Computed values

PET-OMat-S (machine-learned potential) predicts that a neutral Rh vacancy in PdRh2Se4 [I41/amd] (28-atom cell, from the pure elements) has a ΔE_f of 2.10 eV. HSE06 gives HfTa2Mn3 (110) [P4/mmm] (6.5 Å thick) a work function of 4.57 eV. r2SCAN-L gives a neutral Ga-on-Ir antisite in HfIrGa5 [P4/mmm] (28-atom supercell, referenced to the pure elements) (remark: doubtful: it includes the strain energy of another functional's geometry) a ΔE_f of 2.85 eV. PBEsol+DMFT gives perovskite GdTiO3 a long-time d-shell moment in the paramagnet (maximum over sites) of 0.668 μ_B, a maximum instantaneous local moment of a d shell of 1.349 μ_B and a quasiparticle mass enhancement 1/Z of 2.754. PBEsol+DMFT predicts that RuPdSi4 [R-3m] has a long-time d-shell moment in the paramagnet (maximum over sites) of 0.059 μ_B and a maximum instantaneous local moment of a d shell of 1.358 μ_B. PBEsol predicts that a neutral Al vacancy (site 3 of 3) in WRu6Al5 [Cmmm] (36-atom cell) has a density of states within about 0.4 eV of the Fermi energy of 0.661 states/eV per atom. HSE06 predicts that the (11-20) surface of CdHgSSe [P3m1] (10.6 Å film) has an ionisation energy of 6.10 eV. PBEsol+DMFT predicts that TaV2SnS8 [P2/m] has a long-time d-shell moment in the paramagnet (maximum over sites) of 1.635 μ_B, a maximum instantaneous local moment of a d shell of 2.244 μ_B and a quasiparticle mass enhancement 1/Z of 2.442. HSE06 gives SrCd2 [Imma] a mean atomic volume of 29.9 A^3/atom. In experiments on it, the volume is 28.46 Å³/atom (diffraction). PET-OMAD-S (machine-learned potential) gives LaIrZn [Imma] a G_VRH of 28.46 GPa, a polycrystalline Young's modulus (Hill) of 79.18 GPa, a Poisson's ratio (Hill) of 0.391, a longitudinal sound velocity v_l (polycrystalline) of 3.680 km s⁻¹, an isotropic aggregate V_S of 1.558 km s⁻¹ and a Θ_D (elastic) of 197.5 K. PBEsol predicts that Hg8MgCdSe8Te2 [C2] has a mean atomic volume of 29.8 A^3/atom. PBEsol gives an Au-on-Mg substitution in Mg2Pd8Zn [P4/mmm] (12.5% Au substitution) a density of states within about 0.4 eV of the Fermi energy of 0.763 states/eV per atom.